{"compound": "Ge3Sn3N8", "space_group": "Pm", "method": "PET-MAD-S 1.6 (machine-learned potential)", "shear modulus (Hill average) [GPa]": 49.37, "Young's modulus (Hill average) [GPa]": 132.3, "highest zone-centre vibration of the computed cell [cm⁻¹]": 866.7}
{"compound": "Hf2N5Ti3", "space_group": "I4/mmm", "method": "PW91", "density of states within about 0.4 eV of the Fermi level [states/eV per atom]": 0.374}
{"compound": "Ge2Si3C3Sn2", "space_group": "R3m", "system": "(11-20) surface, 3.6 Å film", "method": "r2SCAN", "remark": "doubtful: it includes the strain energy of another functional's geometry", "surface energy [J/m²]": 0.77}
{"compound": "AlInO6Sc2", "space_group": "R3", "method": "PBE", "lattice constant a [Å]": 5.286, "lattice constant c [Å]": 14.16}
{"compound": "TaTiN2", "space_group": "P-6", "method": "LAK", "density of states within about 0.4 eV of the Fermi level [states/eV per atom]": 0.327}
{"compound": "AlN3Sc2", "space_group": "P-3m1", "system": "(10-10) slab, 10.8-Å-thick slab", "method": "PW91", "electron affinity [eV]": 3.04}
{"compound": "AlTi", "space_group": "P4/nmm", "system": "(100) slab, 9.8-Å-thick slab", "measured": "bulk AlTi (P4/mmm): band gap 0 eV (metallic, no gap)", "method": "r2SCAN", "calculated band gap [eV]": 0.00}
{"compound": "rock salt BaO", "space_group": "Fm-3m", "system": "(001) slab, 16.8-Å-thick slab", "measured": "BaO (Fm-3m): ionisation energy 5 eV (photoemission threshold)", "method": "rev-vdW-DF2", "ionization potential [eV]": 3.36}